At the GW (G0W0@r2SCAN) level, MgZnO2 [I41/amd, #141] shows a calculated minimum vertical band gap of 5.226 eV. In experiments on MgZnO2 (alloy, P63mc), the band gap is 4.5 eV (film).